Calculated properties

Crystal & Space group & Case & Theory & Remark & Result & measured \\
\hline
C54 TiGe2 & Fddd & -1.5% uniaxial strain along [010] & PET-MAD-S 1.6 (machine-learned potential) & - & energy relative to the unstrained cell 1.849 meV/atom; uniaxial stress, positive in tension -2.546 GPa & - \\
monoclinic Ti$_6$P$_2$O & C2/m & - & DFT (PBEsol) & - & density of states within about 0.2 eV of the Fermi level 0.633 states/eV per atom & - \\
monoclinic TiSnS$_2$Se$_2$ & C2/m & - & r2SCAN meta-GGA & doubtful: it includes the strain energy of another functional's geometry & formation energy -0.86 eV/atom & - \\
hexagonal Cu$_2$SnSb & P-6m2 & - & DFT (PBEsol) & - & volume 18.6 Å³/atom & - \\
Pt4Cu3 & R3 & -1% uniaxial strain along [1-100] & r2SCAN meta-GGA & - & density of states within about 0.2 eV of the Fermi level 0.752 states/eV per atom; energy relative to the unstrained cell 0.854 meV/atom; uniaxial stress, positive in tension -1.917 GPa & - \\
monoclinic Ti$_2$HfMoC$_4$ & C2/m & - & v2-sregTM & - & density of states within about 0.2 eV of the Fermi level 0.331 states/eV per atom & - \\
hexagonal Y$_3$IrCuNiAl$_3$ & P-62m & - & SevenNet-0 (machine-learned potential) & - & transverse speed of sound in a polycrystal 1.821 km/s; elastic Debye temperature 229.4 K & - \\
hexagonal CrS & P6$_3$/mmc & +2.4% biaxial strain in the (0001) plane & r2SCAN meta-GGA & - & volume 15.9 Å³/atom & unstrained CrS (P63/mmc): volume 14.81 Å³/atom (diffraction) \\